Computed values

HSEsol gives Li2GeO3 [Cmc21, no. 36] (remark: of the electrons alone, at long wavelengths) an index of refraction (n) of 1.67 and a linear birefringence of 0.0308. As measured, it has a refractive index of 1.7 (at 589 nm).
rVV10 predicts that Ca2Fe2O5 [Pnma, no. 62] has an incompressibility of 124 GPa.
QSGW with the vertex gives alpha-SrTa2O6 (on the r2SCAN structure) a calculated band gap of 6.29 eV. In experiments on SrTa2O6 (Pnma), the band gap is 4.4 eV (powder, diffuse-reflection absorption spectroscopy).
revPBE+D3 gives Pd2Si [P-62m] a volume of 13.6 A^3/atom. Experimentally, it has a volume of 13.94 Å³/atom (diffraction).